DFT results

[r2SCAN+U] Pr6Ni4O13 (Amm2): atomic volume = 13.2 Å³ per atom
[DFT-r2SCAN] Lu3NiPd2Ga3 (P-62m): ΔEf = -0.83 eV per atom
[DFT-PBE] TaSn2 (Fddd): modulus of rigidity = 50 GPa, elastic modulus = 130 GPa
[G₀W₀@r2SCAN (with r2SCAN's spin-orbit coupling added)] NaLu2TaO6 (R3): theoretical minimum direct band gap (G0W0+SOC) = 6.77 eV, theoretical energy of the minimum direct gap above Eg in G₀W₀ with SO coupling = 0.01 eV
[DFT-HSE06] Rb3OCl (R-3c): theoretical smallest direct band-gap energy Eg,dir = 1.82 eV
[the learned potential PET-MAD, at its own relaxed structure and not DFT's] SbF3 (R-3): V0 (MLIP-relaxed structure) = 17.27 Å³ per atom, E_f (MLIP energies, MLIP-relaxed geometries) = -2.438 eV per atom, MLIP energy above competing phases (MLIP-relaxed structures) = 31 meV atom⁻¹; vs observed: SbF3 (Ama2): volume = 16.76 Å³/atom (diffraction), formation enthalpy = -916 kJ/mol (298 K)
[DFT-HSE06] Lu2B4O8(C2O4) (P-1): theoretical band gap = 5.42 eV
[DFT-r2SCAN] Li3Mn2P2F (I4mm): ρ_calc = 3.10 g/cm^3, cohesive energy (E_coh) = 3.67 eV per atom
[r2SCAN+U] CrO3 (Ama2): ΔEf = -1.49 eV per atom; vs observed: formation enthalpy = -585.8 kJ/mol (298 K)
[DFT-r2SCAN] CePd4Sb12 (Im-3): atomic volume = 25.7 Å³ per atom
[DFT-r2SCAN] BaAl2O(BO3)2 (Cm), without spin polarization: ρ_calc = 3.05 g/cm^3, cohesive energy (E_coh) = 6.50 eV per atom
[DFT-r2SCAN] FeGeO3 (P-1): ΔEf = -1.60 eV per atom
[DFT-r2SCAN] UCo3C (Pm-3m): ρ_calc = 11.39 g/cm^3, cohesive energy (E_coh) = 5.35 eV per atom, N(EF) = 1.291 per eV per atom
[rev-vdW-DF2] HfTaC (P3m1): magnetic moment per atom = 0.00 μB per atom
[LDA against the same mixture] PdSn4 (Ccce), compare: mixture: E(compound) − E(competing-phase mixture) in DFT-LDA = -24 meV atom⁻¹
[DFT-r2SCAN] LaFeH3 (Pm-3m): atomic volume = 10.3 Å³ per atom
[DFT-HSE06] Tl2SiAs2 (Ibam): theoretical band gap = 0.00 eV
[DFT-r2SCAN] Al(HF2)F2 (P21/c): atomic volume = 10.6 Å³ per atom
[DFT-PBE] Hf2Pt2InSb (I-42d): ΔEf = -0.89 eV per atom
[r2SCAN+rVV10] cubic EuHfO3: atomic volume = 13.8 Å³ per atom
[r2SCAN+U] K2FeO3 (C2/c): theoretical band gap = 1.36 eV
[DFT-r2SCAN] LiSc2CoC4 (Immm) (remark: the magnetic order is undecided): largest atom-resolved magnetic moment = 0.54 Bohr magnetons, saturation magnetization = 0.00 T, absolute spin polarisation at the Fermi level = 0.0 %, energy of the lowest non-ferromagnetic order relative to the ferromagnetic state = -4 meV per magnetic atom
[DD-r2SCANH with spin-orbit coupling] Rb2HfF6 (P-3m1): theoretical band gap = 13.14 eV
[DFT-r2SCAN] BaMnON (Cmcm): atomic volume = 16.7 Å³ per atom
[PBEsol+DMFT at 600 K with a fixed double counting] Co2VSi (Fm-3m), double counting: fixed, kelvin: 600: magnetic-ion contribution to the states at the poorer edge of the DMFT gap (0 if there is no gap or a wide band sets it) = 0.0 %
[HSEsol] cubic CsPbCl3: atomic volume = 35.6 Å³ per atom; vs observed: volume = 35.22 Å³/atom (diffraction)
[r2SCAN+rVV10] NaRuO3 (C2/m): magnetic moment per atom = 0.00 μB per atom
[DFT-PBEsol] Ba2CrNpO6 (Fm-3m): largest atom-resolved magnetic moment = 2.13 Bohr magnetons, saturation magnetization = 0.00 T, absolute spin polarisation at the Fermi level = 0.0 %, energy of the lowest non-ferromagnetic order relative to the ferromagnetic state = -28 meV per magnetic atom
[DFT-r2SCAN] Sr2HfO4 (Pbam): ρ_calc = 6.68 g/cm^3, cohesive energy (E_coh) = 6.46 eV per atom
[DFT-r2SCAN] antiperovskite Ni3CdC: ρ_calc = 8.92 g/cm^3, ΔE vs. competing phases = 20 meV atom⁻¹, cohesive energy (E_coh) = 4.51 eV per atom, N(EF) = 0.88 per eV per atom
[DFT-r2SCAN] Ruddlesden–Popper Na2Gd2Ti3O10: magnetic moment per atom = 0.00 μB per atom
[rev-vdW-DF2] (Br2)(Cl2)(ICl3) (P1): ΔEf = -0.19 eV per atom